NiHgZn2 [P4/mmm] by PET-OMat-S (machine-learned potential) -> formation energy -0.03 eV/atom
cubic LiLu₄ScS₈ [F-43m, #216] by PET-OMat-S (machine-learned potential) -> volume 23.8 Å³/atom
InGaAl4N6 [Cm], +1.6% biaxial strain in the (100) plane by PET-OMAD-S+D3(BJ) (machine-learned potential) -> energy relative to the unstrained cell 5.806 meV/atom, mean in-plane stress, positive in tension 5.131 GPa
tetragonal Sr₂TiRuO₆ [I4/m, #87] by GGA-PBE -> formation energy -2.48 eV/atom
SrAl2HfO6 [R32], at 8 GPa by rVV10 (remark: doubtful) -> hole mass (harmonic mean over directions) 1.133 m_e
tetragonal Y₂VB₂ [P4₂/mnm, #136] by GGA-PBE -> largest spin moment on one atom 0.000 μB
orthorhombic KLaTi₂O₆ [Amm2, #38], under biaxial strain of -0.5% in the (001) plane by RPBE -> volume 12.7 Å³/atom
PbCd2F6 [I4/mmm] by GGA-PBE -> electron effective mass 0.46 m_e
ZrTiTe₄, two-dimensional (2D) nanosheet, under an in-plane biaxial strain of -3% by DFT-LDA (remark: doubtful) -> density of states within about 0.2 eV of the Fermi level 0.456 states/eV per atom
monoclinic H₄FeNiO₄ [P2/m, #10] by r²SCAN+rVV10 -> largest spin moment on one atom 3.497 μB
brookite TiO2 [Pbca], -1.5% uniaxial strain along [010] by GGA-PBE -> volume 11.0 Å³/atom [measured: unstrained TiO2 (Pbca): volume 10.72 Å³/atom (diffraction)]
Hf2Ti3Mo3N8 [Pm] by SevenNet-l3i5 (machine-learned potential) -> volume 10.8 Å³/atom